Computed values

At the MACE-MPA-0 (machine-learned potential) level, Ca2FeMoBi4 (space group P-4m2) (at 3 GPa) shows a mean atomic volume of 25.2 Å³ per atom.
At the DFT-PBE level, La2CaSnO6 (space group R-3, no. 148) shows a mean atomic volume of 15.0 Å³ per atom.
According to rev-vdW-DF2, SnO (space group F-43m) has a mean atomic volume of 20.2 Å³ per atom. Experimentally, SnO (P4/nmm) has a volume of 17.48 Å³/atom (diffraction).
At the DFT-PBE level, Fe3AsO7 (space group R3m) (spins alternating (0001) planes) shows a mean atomic volume of 12.4 Å³ per atom.
According to DFT-PBEsol, NbSiC2 (space group P3m1, no. 156) ([1-100] axis strained uniaxially by -0.75%) has a mean atomic volume of 12.0 Å³ per atom.
At the PET-OMat-S (machine-learned potential) level, In3PSb2 (space group Imm2, no. 44) shows a mean atomic volume of 32.9 Å³ per atom.
According to PET-MAD-S 1.6 (machine-learned potential), Sc2PbS4 (space group Pnma, no. 62) has a mean atomic volume of 21.7 Å³ per atom. When Sc2PbS4 (Pnma) is measured, the volume is 21.40 Å³/atom (diffraction).
According to MACE-MPA-0 (machine-learned potential), WCrB8 (space group C2/m, no. 12) (biaxially strained by +3.6% in the (001) plane) has a mean atomic volume of 8.5 Å³ per atom.
According to PET-OMat-S (machine-learned potential), Ag3Cu3N2 (space group P-4m2) has a mean atomic volume of 17.0 Å³ per atom.
At the PET-MAD-S 1.6 (machine-learned potential) level, ordered NbAs0.25P0.75 (space group Cc, no. 9) (Cc site ordering, fraction of unlike pairs = 50%) shows a mean atomic volume of 16.4 Å³ per atom.
According to DFT-PBEsol, GeSi2N4 (space group P21/m) (at 5 GPa) has a mean atomic volume of 10.8 Å³ per atom.
According to rev-vdW-DF2, PbZnSe2 (space group Cm, no. 8) has a mean atomic volume of 27.8 Å³ per atom.
According to PET-OMat-S (machine-learned potential), ordered Ga0.5Al0.5As0.5P0.5 (space group Cm, no. 8) ([100] axis strained uniaxially by +1.5%) has a mean atomic volume of 22.4 Å³ per atom.
At the PET-OMat-S (machine-learned potential) level, Zr4C3N (space group R-3m, no. 166) shows a mean atomic volume of 12.9 Å³ per atom.
According to PET-OMAD-S (machine-learned potential), beta-Ge3N4 has a mean atomic volume of 12.4 Å³ per atom.
According to DFT-PBEsol, Au3SnSb (space group P2/m, no. 10) has a mean atomic volume of 22.6 Å³ per atom.